First-principles data

PBE run on strontium hexafluorozirconate in Fm-3m, #225 finished: volume = 22.3 Å³ per atom
r2SCAN+U run on Li3TiV2O6 in C2/m, #12 finished: volume = 9.0 Å³ per atom
r2SCAN+D4 run on (C2H4O2)2(Cl2) in P-1, #2 finished: calculated least direct gap = 3.72 eV
r2SCAN+rVV10 run on Rb2NiVCl6 in Fm-3m, #225 finished: calculated band gap = 0.00 eV
r²SCAN run on LaNi3P2 in P6/mmm, #191 finished: volume = 14.5 Å³ per atom
r²SCAN run on MgMnO2(OH)2 in Fdd2, #43 finished: calculated band gap = 2.20 eV
r²SCAN run on MgAg3Ga2 in Immm, #71, non-spin-polarized finished: formation energy = -0.03 eV per atom
HSE06+D3 run on HfSnSe2S in Pmn2_1, #31 finished: magnetic moment = 0.00 μB per atom
r2SCAN+U run on ZnCo2O3 in Cmc2_1, #36 finished: volume = 11.9 Å³ per atom
HSE06 run on KBa4BiP2 in Cmcm finished: calculated band gap = 0.60 eV
r²SCAN run on CsSr3GeCl3 in Pm-3m, #221 finished: volume = 33.1 Å³ per atom
r2SCAN+D3 run on enargite-type copper thiophosphate finished: volume = 16.8 Å³ per atom; vs experiment: volume = 17.52 Å³/atom (diffraction)
r2SCAN+U run on Cs2Ni2As2O3(AsO4)2 in P3, #143 finished: magnetic moment = 0.00 μB per atom
rev-vdW-DF2 run on Tl2ZrS3 in P2_1/m, #11 finished: magnetic moment = 0.00 μB per atom
r²SCAN run on MnInBi2 in I-42d, #122 finished: formation energy = 0.10 eV per atom
r²SCAN run on Sr2SnS4 in Pbam finished: formation energy = -1.62 eV per atom
r2SCAN+rVV10 run on antifluorite potassium hexachloropalladate finished: density = 2.96 g/cm³, energy above competing phases = -117 meV/atom, cohesive energy = 3.04 eV/atom
r2SCAN+rVV10 run on bromine nitrate in Pnma, #62 finished: density = 2.83 g/cm³, energy above competing phases = 59 meV/atom, cohesive energy = 3.06 eV/atom
r²SCAN run on ScHfIr8 in Amm2, #38, non-spin-polarized finished: volume = 15.0 Å³ per atom
HSE06 run on BaAlSiH in P3m1, #156 finished: calculated least direct gap = 1.64 eV
r²SCAN run on MgUHf2N4 in I4/mmm, #139 finished: shear modulus = 130 GPa, Young's modulus = 325 GPa
r²SCAN run on La2AgO4 in I4/mmm finished: volume = 15.2 Å³ per atom
r2SCANh run on MnFeF6 in C2/c finished: calculated least direct gap = 2.11 eV, density = 3.72 g/cm³
r2SCAN+U run on KPdCrF6 in P42/mmc finished: volume = 15.0 Å³ per atom